Computed values

| Compound | Symmetry | Case | observed | Theory | Result |
|---|---|---|---|---|---|
| ZnS (zinc sulfide) | P3m1 | +2.4% uniaxial strain along [1-100] | unstrained ZnS (10-layer polytype, P63mc): volume = 19.76 Å³/atom (diffraction) | GGA-PBEsol | volume 19.4 Å³ per atom |
| LiAg2Ge (lithium silver germanide) | Fm-3m | - | - | LDA | calculated band gap 0.00 eV |